[r2SCAN] ordered Sc0.75In0.25N (I4/mmm): volume per atom = 11.7 Å3/atom
[PBEsol] ordered Sc0.75Ga0.25N (R-3m): cell parameter a = 3.137 Å, lattice parameter c = 60.51 Å, crystal density = 5.035 g/cm^3, ⟨dNN⟩ = 2.199 Å, shortest bond length from Sc to its first coordination sphere = 2.210 Å, longest Sc bond length in the first coordination shell = 2.230 Å
[PBEsol] Nb2TaK3O9 (P4mm), +2% strain applied along the [110] axis: average strain perpendicular to the loading direction = -0.620 %
[r2SCAN] Ti2HfN3 (P-3m1): electronic density of states near the Fermi level (within about 0.2 eV) = 0.335 states/eV per atom
[PBE] Ga2AgNi (Amm2): ΔEf = -0.05 eV/atom
[LDA] ZnCd2Cl6, ultrathin sheet, ε_biax = +3.6% in plane: min. optical phonon freq. at Γ (imag. as negative) = 46.34 cm-1
[PBE] PtPdGeSi (Pm), -1.2% strain applied along the [001] axis: volume per atom = 15.9 Å3/atom
[MACE-MPA-0 (machine-learned potential)] zinc blende gallium(III) nitride, +2.25% strain applied along the [001] axis: E_strain = 2.728 meV per atom, uniaxial stress (tension positive) = 3.490 GPa
[PBE+U] MnScBa3O6 (C2/c): total magnetic moment per atom = 0.36 μB/atom
[PBEsol] ZrNbCN (P4/mmm), -0.5% strain applied along the [100] axis: volume per atom = 11.4 Å3/atom
[PBE] rock salt rubidium chloride (remark: doubtful): hole effective mass (harmonic mean over directions) = 1.907 m₀
[MACE-MPA-0 (machine-learned potential)] Ba2BiNbO6 (P4/mmm): Voigt–Reuss–Hill shear modulus = 49.59 GPa, VRH-averaged elastic modulus E = 128.7 GPa, c11 = 215.6 GPa, c12 = 53.24 GPa, c13 = 51.00 GPa, c33 = 209.9 GPa
[GFN1-xTB (tight binding)] Ti3GeO8 (Cmmm), (010)-plane biaxial strain: -1.2% (remark: doubtful): conduction-band effective mass = 1.59 m₀
[optB88-vdW] WTi3Si4 (Pmm2), -3% uniaxial strain along [001]: electronic density of states near the Fermi level (within about 0.2 eV) = 0.510 states/eV per atom
[PBEsol] VTaSe5 (Pm), 2 GPa: volume per atom = 24.9 Å3/atom
[SevenNet-l3i5 (machine-learned potential)] KBiTi2O6 (Amm2): ΔEf = -2.44 eV/atom
[LDA] Ru2Ba2N3F3 (Fmm2), -1.6% strain applied along the [100] axis: electronic density of states near the Fermi level (within about 0.2 eV) = 0.186 states/eV per atom
[PBEsol] IrRuNa4O6 (C2): shortest bond length from Ir to its first coordination sphere = 2.042 Å, longest Ir bond length in the first coordination shell = 2.052 Å
[MACE-MPA-0 (machine-learned potential)] Pt2FeMn (Pmmm): volume per atom = 14.4 Å3/atom
[PBE] ordered MgS0.5Se0.5 (R-3m), (11-20)-plane biaxial strain: +2.4%: hole effective mass (harmonic mean over directions) = 0.397 m₀
[r²SCAN+D3(BJ)] ordered Cd0.5Hg0.5S0.5Te0.5 (P3m1), +2.4% strain applied along the [0001] axis: volume per atom = 30.1 Å3/atom
[LDA] Zr2PbBaO6 (Pmm2) (remark: doubtful): hole effective mass (harmonic mean over directions) = 1.661 m₀
[PBE] TiGeO4 (Pmmm): volume per atom = 10.3 Å3/atom
[LDA] romarchite (stannous oxide), +0.8% strain applied along the [001] axis: volume per atom = 16.4 Å3/atom [experiment: unstrained SnO (P4/nmm): volume = 17.48 Å³/atom (diffraction)]